Simulation summary

Mg₂ZrRh₄Ge in #123 was studied in GGA-PBEsol, where its lowest optical phonon at the zone centre (negative if imaginary) equals 113.4 cm⁻¹, its resistivity from phonons at 300 K (in the basal plane) equals 16.28 μΩ cm, its resistivity from phonons at 300 K (along c) equals 13.74 μΩ cm, its electron-phonon coupling constant λ equals 0.155 and its electrons' mean free path at 300 K equals 21.05 nm.
Mg₂BeHgZn₂Te₃S₃ in #1 was studied in r²SCAN, where its hole mass (harmonic mean over directions) equals 0.415 m_e, its highest zone-centre vibration of the computed cell equals 496.2 cm⁻¹ and its energy of mixing from Mg2BeHgZn2Te6 and Mg2BeHgZn2S6 in the C2 structure equals 41.10 meV/atom.
Within HSE, BiTaO₄ in #141 is found to have a volume of 15.7 Å³/atom. Experiment gives BiTaO4 (Pnna) a volume of 13.72 Å³/atom (diffraction).
Within HSE, chalcopyrite AgGaS₂ in #122 (remark: doubtful: two programs disagree under PBEsol) is found to have a lattice constant c of 10.46 Å. In experiments on it, a = 5.756, c = 10.299 Å (chalcopyrite, 301 K, X-ray powder diffraction).
Na₂AgRhCl₆ in #146 was studied in PET-OMat-S+D3(BJ) (machine-learned potential) (remark: doubtful: it relaxed to a cell whose proportions differ from the given one's by over 8%), where its lowest optical phonon at the zone centre (negative if imaginary) equals 42.82 cm⁻¹.
magnesite (MgCO₃) (at a pressure of 15 GPa) was studied in GGA-PBEsol, where its bulk modulus equals 181 GPa. Measurements on MgCO3 (magnesite, R-3c) at ambient pressure find a bulk modulus of 103 GPa.
Within BEEF-vdW, Nb₂CSe₂ in #12 is found to have a volume of 18.5 Å³/atom.
HfZrTiTe₆ in #156 was studied in LDA (VWN), where its density of states within about 0.2 eV of the Fermi level equals 0.419 states/eV per atom.
Within vdW-DF2, Mo2IrRh in Pmm2 is found to have a density of states within about 0.2 eV of the Fermi level of 0.733 states/eV per atom and a mean Fermi velocity of 5.324 10⁵ m/s.
AuCl in #141 (+3% equibiaxial strain in (001), other strain components zero) was studied in r²SCAN, where its calculated band gap equals 2.26 eV.
NaBe4As3 in R-3m was studied in r²SCAN, where its hole mass (harmonic mean over directions) equals 0.337 m_e.
Within HSE06+D3(BJ), Sn₂SSeTe₂ in #156 is found to have a volume of 26.1 Å³/atom.